We ran r²SCAN on Na3Ag3ZnCl8 [R-3m] and found that its formation energy is -1.36 eV per atom.
We ran r²SCAN on TaPd [P4/nmm] and found that its ħω_p (intraband, unscreened) is 4.94 eV, its smallest eigenvalue of the unscreened plasma frequency tensor is 3.73 eV, its lowest plasmon energy is 13.04 eV, its solar-weighted absorptance of an optically thick sample is 44 %, its visible light transmission (VLT) through a 10 nm film is 18 % and its width of the energy range where the principal components of Re ε differ in sign is 0.00 eV.
When Ba2Pd6AsP [R-3m] is calculated with r²SCAN, the number of 4p electrons per arsenic atom in filled states is 3.9, the arsenic 4p band centre (filled states only, Fermi level at zero) is -3.74 eV, the number of 3p electrons per phosphorus atom in filled states is 3.8 and the phosphorus 3p band centre (filled states only, Fermi level at zero) is -4.42 eV.
When Y2Pt3AuSi4 [P-4m2] is calculated with r²SCAN, the K0 is 160 GPa.
We ran r²SCAN on YTi2Fe9 [R-3m] and found that its magnetic moment per atom is 1.47 μB/atom.
When ScP [P63/mmc] is calculated with r²SCAN, the average volume per atom is 19.1 A^3/atom. In experiments on ScP (Fm-3m), the volume is 18.74 Å³/atom (diffraction).
We ran r²SCAN+rVV10 on Y6Si2Te3Se [C2/m] (remark: metallic, and in good metals electrons carry most of the heat) and found that its Pugh's ductility index (B/G) is 1.57, its longitudinal sound velocity vL is 4.88 km/s, its shear-wave speed cs is 2.86 km/s, its mean sound velocity vm is 3.18 km/s, its Debye temp. is 316 K and its theoretical minimum κL is 0.66 W/(m·K).
When AgBiPdF6 [P42nm] is calculated with HSE06, the computed bandgap energy is 3.06 eV.
We ran r²SCAN on Au5SnSi [P4/mmm] and found that its K0 is 118 GPa.
When RbRhNp2S4 [Cmcm] is calculated with r²SCAN, the principal EFG component Vzz at the Rb site is -2.67 ×10²¹ V/m², the electric field gradient asymmetry η at the rubidium nucleus is 0.51, the Rb NQCC (absolute value) is 8.60 MHz, the highest Rb NQR frequency is 4.48 MHz, the principal EFG component Vzz at the Rh site is -8.79 ×10²¹ V/m² and the electric field gradient asymmetry η at the rhodium nucleus is 0.75.
We ran r²SCAN+rVV10 on Y4Te3S [Cmmm] and found that its sulfur 3p band centre (filled states only, Fermi level at zero) is -5.65 eV.
We ran r²SCAN on CoRh2Te4 [C2/m] and found that its magnetic moment per atom is 0.00 μB/atom.
We ran r²SCAN on La3RhPt2In3 [P-62m] and found that its D(EF) with spin-orbit interaction is 0.70 per eV per atom.
When MgCdPu2O8 [Cmmm] is calculated with r²SCAN+U, the principal EFG component Vzz at the Mg site is -1.43 ×10²¹ V/m², the electric field gradient asymmetry η at the magnesium nucleus is 0.29, the Mg NQCC (absolute value) is 6.90 MHz, the highest Mg NQR frequency is 2.04 MHz, the principal EFG component Vzz at the Cd site is -13.0 ×10²¹ V/m² and the electric field gradient asymmetry η at the cadmium nucleus is 0.51.
When La6CoIn2C [R-3] is calculated with r²SCAN, the average volume per atom is 29.7 A^3/atom.
When NbCrMn [Imma] is calculated with r²SCAN, the average volume per atom is 13.9 A^3/atom.